DFT results

formula, space group, system, functional, remark, result, lab value
zinc-blende boron phosphide, -, -, r²SCAN, -, orientationally averaged effective hole mass (harmonic average) 0.263 m0, -
hexagonal BN (boron nitride), P-6m2, "+3% [11-20] uniaxial strain, lateral dimensions fixed", rev-vdW-DF2, without LO-TO splitting, highest phonon wavenumber at q = 0 (without LO–TO splitting) 1286 cm⁻¹, "unstrained BN (hexagonal, AA' stacking, P63/mmc): highest zone-centre phonon = 1367 cm⁻¹ (infrared spectroscopy)"
monoclinic ordered Sn0.5Si0.5O2, C2, -, rSCAN, doubtful, orientationally averaged effective hole mass (harmonic average) 6.914 m0, -
rock-salt zirconium nitride, Fm-3m, -, PBE, -, mass per unit volume 7.207 g/cm³; average nearest-neighbor distance 2.297 angstrom; a 4.594 angstrom; average nearest-neighbor distance at the 6-coordinate Zr site 2.297 angstrom, "density = 7.09 g/cm³ (fcc), a = 4.62 Å (NaCl type (B1))"
tetragonal ordered Zr0.5Ti0.5CoSb, P-4m2, -, r2SCAN+rVV10, -, orientationally averaged effective hole mass (harmonic average) 1.112 m0, -
24R-zinc sulphide, -, uniaxial strain ∥ [0001]: +2%, PBEsol, -, a 3.770 angstrom; lattice parameter c 75.81 angstrom; mass per unit volume 4.162 g/cm³; average nearest-neighbor distance 2.325 angstrom; shortest S–X distance (X in the first shell) 2.325 angstrom; distance from S to its farthest first-shell neighbor 2.344 angstrom, "unstrained ZnS (21R, R3m): a = 3.82, c = 65.52 Å; unstrained ZnS (wurtzite, P63mc): density = 4 g/cm³"
monoclinic Ta2TiVC4, C2/m, uniaxial strain ∥ [010]: +2%, PBE, -, density of states N(E) averaged over approximately E_F ± 0.2 eV 0.413 states/eV per atom, -
orthorhombic AuIn3, Immm, -, PBEsol, without LO-TO splitting, highest phonon wavenumber at q = 0 (without LO–TO splitting) 153 cm⁻¹, -